DFT results

Formula & Symmetry & Case & Method & Remark & Result & experimental value \\
\hline
YSb & F-43m & Zr substitutional on Y (ZrY), 1-in-16 replacement & DFT (r2SCAN) & - & a-axis length 6.910 Å; ⟨d_NN⟩ (dopant site, 4-fold coordination) 2.822 Å; volumetric strain based on volume per atom -1.307 % & - \\
cubic Na3SbSe4 & I-43m & - & PBE0 & - & calculated band gap E_g 2.61 eV & - \\
zinc-blende GaP & - & (110) face, film 15.4 angstroms in thickness & DFT (PBEsol) & - & EA 4.30 eV & electron affinity = 3.74 eV ((110) face, photoemission ionisation energy less the band gap) \\
YScIn2N4 & C2/m & (010) surface, 5.0 Å film & DFT (PBEsol) & - & mean distance to the closest neighbouring atom 2.213 Å; vertical distance between the film's topmost and bottommost nuclei 3.332 Å; shortest interatomic distance d_min 2.069 Å & - \\
VPtSSe3 & Pm & 2D slab, 1-layer & PBE+D3(BJ) & - & cleaving energy 0.59 J/m2 & - \\
NbWS2Se2 & Cm & 2D slab, 2-layer slab & PBE+D3(BJ) & - & mean distance to the closest neighbouring atom 2.462 Å; thickness between the outermost atoms 9.383 Å; mean interlayer distance 6.090 Å & - \\
Ru2CoCuAl2 & Cmmm & (100) face, film 8.2 angstroms in thickness & DFT (PBE) & - & electronic DOS in a window of about ±0.2 eV centered on the Fermi energy 1.093 states/eV per atom; spin polarization around the Fermi energy -33.17 %; maximum local spin moment 1.447 μ_B & - \\
In4Sb4SeSTe10 & P1 & - & DFT-LDA & doubtful: it includes the strain energy of another functional's geometry & energy relative to the composition-weighted average of In2Sb2SeTe5 and In2Sb2STe5 in their Cm forms 0.140 meV/atom & - \\
2H-WTe2 & P63/mmc & 2D slab, 2-layer slab & DFT (PBE) & - & EA 3.63 eV & - \\
MgZnO2 & P-4m2 & - & DFT (PBEsol) & - & mean atomic volume 11.8 Å^3/atom & - \\
MnP-type NiGe & - & (100) face, film 8.0 angstroms in thickness & DFT (PBE) & doubtful: it includes the strain energy of another functional's geometry & surface formation energy 1.78 J/m2 & - \\
GeSSe & - & neutral Se-on-S antisite in a sheet, 48-atom cell & DFT (r2SCAN) & doubtful & ionization potential (IP) 6.29 eV & - \\
CaCu5 & P6/mmm & neutral Cu monovacancy (VCu) (8-fold site), simulation box of 36 atoms & DFT (r2SCAN) & - & electronic DOS in a window of about ±0.4 eV centered on the Fermi energy 0.375 states/eV per atom & - \\
diamond-cubic Ge & Fd-3m & As on a lattice site (AsGe), doped with 6.25% arsenic & DFT (r2SCAN) & - & a-axis length 5.705 Å; ⟨d_NN⟩ (dopant site, 4-fold coordination) 2.526 Å; volumetric strain based on volume per atom 1.606 % & - \\
Ge7Si & R3m & P substitutional on Ge (PGe) (site 3 of 7), 1-in-28 replacement & DFT (r2SCAN) & doubtful & ΔE_sub 0.55 eV & - \\
Fe3Ni & - & slab model of the (111) surface, roughly 8 Å in thickness, outermost Fe sites occupied by Pt & DFT (PBEsol) & - & electronic DOS in a window of about ±0.2 eV centered on the Fermi energy 0.844 states/eV per atom; spin polarization around the Fermi energy -43.23 %; maximum local spin moment 2.713 μ_B & - \\
GeC2Si3N8 & Pm & - & PBE+D2 & doubtful: it includes the strain energy of another functional's geometry & energy relative to the composition-weighted average of Ge3Si3N8 and C3Si3N8 in their Pm forms -39.09 meV/atom & - \\
Sn3Si & I-42d & (110) face, film 5.6 angstroms in thickness & rev-vdW-DF2 & - & electronic DOS in a window of about ±0.2 eV centered on the Fermi energy 0.507 states/eV per atom & - \\
Sr2ZrSnO6 & C2/m & - & DFT (PBEsol) & - & conduction-band effective mass 0.51 m₀ & - \\
WC-type MoP & - & - & DFT (PBE) & doubtful: it includes the strain energy of another functional's geometry & formation energy from the elements -0.68 eV per atom & - \\
Cd3HgTe4 & P-43m & - & PET-MAD-S 1.6 (machine-learned potential) & - & Hill-averaged shear modulus G_H 9.06 GPa; Young's modulus (Voigt–Reuss–Hill average) 25.17 GPa; energy relative to the composition-weighted average of HgTe and CdTe in their F-43m forms 1.209 meV/atom; ν (Hill average) 0.389; polycrystalline longitudinal sound velocity 2.840 km/s; v_t (polycrystal) 1.212 km/s & - \\
Pt2GeSi & Pmc21 & (010) face, film 18.3 angstroms in thickness & DFT (PBE) & - & work function φ 4.62 eV & - \\
Pt5Al3 & Pbam & Ge substitutional on Al (GeAl) (next to 4 Al and 8 Pt), 1-in-12 replacement & DFT (PBEsol) & - & electronic DOS in a window of about ±0.4 eV centered on the Fermi energy 0.311 states/eV per atom & - \\
AlSb & F-43m & (110) face, film 4.4 angstroms in thickness & HSE06+D3(BJ) & - & ionization potential (IP) 5.59 eV & ionisation energy = 5.15 eV (single crystal, (110) face, photoelectric threshold) \\